Within vdW-DF-cx, Si replacing Al in Hf2ZrAl (space group P4/mmm) (substituted fraction x = 1/8) (remark: doubtful: it includes the strain energy of another functional's geometry) is found to have a substitution energy of -0.31 eV.
Within TASK, O replacing Cl in Tl2ReCl6 (space group Fm-3m) (substituted fraction x = 1/24) (remark: not the ground state) is found to have a net spin moment of the cell of 9.008 μB and a largest spin moment on one atom of 2.720 μB.
Within r²SCAN, a (100)-oriented surface of HfNb2Sn (space group P21/m) (8.5 Å slab) is found to have a mean distance to the nearest neighbour of 2.813 Å, a distance between the film's outermost nuclei of 6.761 Å and a shortest distance between two atoms of 2.688 Å.
Within r2SCAN-L, TaNb2Mo2Si10 (space group Fmmm) is found to have a density of states within about 0.4 eV of the Fermi level of 0.279 states/eV per atom.
Within GGA-PBEsol, ZrTaC2 (space group C2/m) is found to have a lattice constant a of 10.66 Å, a lattice constant b of 3.213 Å and a lattice constant c of 5.571 Å.
Within r²SCAN, ScAs (space group Cmcm) is found to have a density of states within about 0.4 eV of the Fermi level of 0.131 states/eV per atom.
Si3Te4 (space group C2/m) was studied in GGA-PBEsol, where its volume equals 25.2 Å³ per atom.
V substituting for Te in Sc2MnTeO8 (space group Cmmm) (1 in 4) was studied in r2SCAN+rVV10, where its largest spin moment on one atom equals 2.585 μB.
Within LDA, SnSSe (space group C2/c) (remark: doubtful: it includes the strain energy of another functional's geometry) is found to have a formation energy of -0.43 eV per atom.
Within HSE, Se replacing S (next to 1 Ge) in Ag2GeS3 (space group Cmc21) (substituted fraction x = 1/24) is found to have a calculated widest gap near the Fermi level of 1.597 eV and a calculated gap between filled and empty levels of 1.597 eV. As measured, undoped Ag2GeS3 (Cmc21) has a band gap of 1.98 eV (optical absorption edge).
W (space group Im-3m) was studied in GGA-PBEsol, where its density of states within about 0.4 eV of the Fermi level equals 0.472 states/eV per atom.
Within GGA-PBEsol, Cs3Ag3P2 (space group R-3m) is found to have a hole mass (harmonic mean over directions) of 1.005 m_e, a shear modulus (Hill average) of 8.46 GPa, a Young's modulus (Hill average) of 22.68 GPa, an elastic constant C11 of 35.78 GPa, an elastic constant C12 of 12.18 GPa and an elastic constant C13 of 19.06 GPa.
CuAu23Si4 (space group I4/mmm) was studied in r²SCAN, where its lattice constant a equals 8.365 Å and its lattice constant c equals 13.96 Å.
Within LDA, the (10-10) surface of Zr3Co2Cu3 (space group P-62m) (17.0 Å film) (remark: doubtful: it includes the strain energy of another functional's geometry) is found to have a surface energy of 2.46 J/m².
Within r²SCAN, ScCuS2 (space group P3m1) is found to have a shear modulus (Hill average) of 40.99 GPa, a Young's modulus (Hill average) of 106.9 GPa, an elastic constant C11 of 159.4 GPa, an elastic constant C12 of 60.06 GPa, an elastic constant C13 of 55.53 GPa and an elastic constant C33 of 158.8 GPa.
Within HSE, Nb replacing In in Ti2InN (space group P63/mmc) (substituted fraction x = 1/8) is found to have a density of states within about 0.4 eV of the Fermi level of 0.383 states/eV per atom.